Computed values

Calculations on Ga3Ni2Mn in P4/mmm, No. 123 with MACE-MPA-0 (machine-learned potential) (remark: not the ground state) yield a volume of 12.9 Å³ per atom. With DFT-PBEsol, we obtain for Cu2HgGeSe2Te2 in Amm2 (+1.2% uniaxial strain along [100]) a volume of 25.5 Å³ per atom. With DFT-r2SCAN, we obtain for Cr2Sc2Ba3As2O5 in I4/mmm, No. 139 a volume of 18.0 Å³ per atom. Experiment gives USi2 (I41/amd) a volume of 18.14 Å³/atom (diffraction). Calculations on USi2 in P6/mmm, No. 191 with DFT-PBEsol (remark: doubtful: the cell's symmetry or starting geometry may have kept it from a lower structure) yield a volume of 15.9 Å³ per atom. Calculations on Nb2Ru3Mo4 in P-3m1 with DFT-HSE06 yield a volume of 15.3 Å³ per atom. Calculations on RuZr2Si3 in P63/mmc, No. 194 with DFT-PBEsol yield a volume of 15.1 Å³ per atom. With DFT-PBEsol, we obtain for WHfO5 in C2/m, No. 12 (Cm ordering, 71% unlike pairs) a volume of 14.0 Å³ per atom. With DFT (LDA), we obtain for Ge2CdBi2 in I4/mmm, No. 139 a volume of 24.6 Å³ per atom. With rVV10, we obtain for C6HI2N3O6 in C2, No. 5 a volume of 14.9 Å³ per atom. With DFT-PBEsol, we obtain for Ir4Ta4LaBa3 in I4mm, No. 107 a volume of 25.0 Å³ per atom. Calculations on Ba4CuNiF12 in C2/m with DFT-r2SCAN yield a volume of 14.8 Å³ per atom. Calculations on Au3Co3Fe in Cm, No. 8 with MACE-MPA-0 (machine-learned potential) yield a volume of 14.5 Å³ per atom. With DFT-r2SCAN, we obtain for HfRu3C in Pm-3m (+1.6% biaxial strain in the (110) plane) a volume of 13.7 Å³ per atom. With rev-vdW-DF2, we obtain for N in R-3c (remark: doubtful: two programs disagree under rev-vdW-DF2) a volume of 21.0 Å³ per atom. Calculations on Sn2Cu3NiCo2 in Pm, No. 6 (uniaxial [001] strain of +0.5%) with DFT-PBEsol yield a volume of 13.0 Å³ per atom. Calculations on Al2InLaO6 in R32, No. 155 with DFT-r2SCAN yield a volume of 10.5 Å³ per atom.